DFT results

| crystal | symmetry | system | theory | remark | result | measured |
|---|---|---|---|---|---|---|
| ScInIrO6 | P321 | - | DFT-r2SCAN | - | formation energy per atom -1.88 eV atom⁻¹ | - |
| Y18Cu6ZrSi5S42 | R3 | - | r2SCANh | - | formation energy per atom -1.83 eV atom⁻¹ | - |
| ScZrN2 | P4/mmm | (110) surface | DFT-r2SCAN | - | non-dissociative H$_{2}$O adsorption energy with the r2SCAN functional -0.64 eV | - |
| CsWN$_{2}$ | Fd-3m | - | r2SCANh | - | total magnetic moment per atom 0.12 μ_B/atom | - |
| Zr$_{2}$Ni$_{2}$Ag | P4/mbm | - | DFT-r2SCAN | - | formation energy per atom -0.36 eV atom⁻¹ | - |
| Hf$_{3}$Ir$_{2}$In$_{3}$ | P-62m | - | DFT-r2SCAN | - | crystal density 13.32 g/cm^3; energy relative to competing phases -54 meV/atom; energy of cohesion 5.76 eV atom⁻¹; total density of states (TDOS) at E$_{F}$ 0.30 per eV per atom | - |
| LiAlSi | F-43m | - | DFT-HSE06 | - | total magnetic moment per atom 0.00 μ_B/atom | - |
| Cs2K2Cd3O5 | P-1 | - | DFT-r2SCAN | - | bulk modulus B 44 GPa | - |
| BiNb$_{2}$O$_{6}$F | Imma | - | r2SCAN+rVV10 | with spin-orbit coupling | energy relative to competing phases 101 meV/atom | - |
| cubic boron arsenide | F-43m | - | r2SCAN+rVV10 | - | mean atomic volume 13.6 A^3/atom | volume = 13.63 Å³/atom (diffraction) |
| NbNi | Pmma | - | r2SCAN+rVV10 | - | area-weighted mean surface energy from the Wulff construction 2.708 J/m2; fraction of the Wulff shape covered by the predominant {hkl} family 21 %; equilibrium crystal shape (ECS) flatness 1.06; elongation of the crystal's equilibrium form 1.03; equilibrium morphology sphericity 0.97; formation energy at a particle size of 5 nm 0.162 eV atom⁻¹ | - |
| AlSb$_{3}$O$_{6}$ | Cmc2$_{1}$ | - | DFT-HSE06 | - | total magnetic moment per atom 0.00 μ_B/atom | - |
| Ti$_{8}$O$_{13}$ | R-3 | - | r2SCAN+rVV10 | - | total magnetic moment per atom 0.00 μ_B/atom | - |
| CsVN$_{2}$ | Fd-3m | - | DFT-r2SCAN | - | shear modulus 50 GPa; Young's modulus (Y) 132 GPa | - |
| RbAlI$_{3}$ | P2$_{1}$/c | - | an optimally tuned hybrid (PBE-based, with a spin-orbit correction) | - | theoretical difference between the minimum direct gap and the fundamental gap with the optimally tuned hybrid functional 0.15 eV | - |
| SrMg2Pt | Cmcm | - | r2SCAN+rVV10 | - | formation energy per atom -0.61 eV atom⁻¹ | - |
| SiB$_{3}$ (silicon triboride) | Imma | (120) face | DFT-r2SCAN | - | E$_{surf}$ 2.15 J/m2 | - |
| CuSn$_{2}$Sb$_{3}$ | Cc | - | DFT-r2SCAN | - | mean atomic volume 31.7 A^3/atom | - |
| Zr2AlSi | Amm2 | (110) surface | DFT-r2SCAN | - | E$_{surf}$ 1.82 J/m2 | - |
| ScTi2N2 | C2/m | (001) surface | DFT-r2SCAN | - | E$_{surf}$ 2.20 J/m2 | - |
| LaRh2Zn4 | I4/mmm | - | DFT-r2SCAN | - | bulk modulus B 125 GPa | - |
| Ba$_{3}$SnO$_{4}$ | P2$_{1}$/c | - | DFT-HSE06 | - | theoretical band gap E$_{g}$ 3.44 eV | - |
| InTa$_{2}$Se$_{4}$ | P6$_{3}$/mmc | - | r2SCAN+rVV10 | - | shear modulus 32 GPa; Young's modulus (Y) 80 GPa | - |
| BaCrO4 | Pnma | - | DFT-r2SCAN | - | mean atomic volume 15.4 A^3/atom | volume = 15.38 Å³/atom (diffraction) |